First-principles data

indium phosphide
functional: DFT-PBEsol
cell volume per atom: 25.4 Å3/atom
experimental value: volume 25.27 Å³/atom (diffraction)

ordered Nb<sub>0.5</sub>Ta<sub>0.5</sub>Al<sub>5</sub> (R-3, No. 148)
functional: DFT-PBEsol
cell volume per atom: 16.0 Å3/atom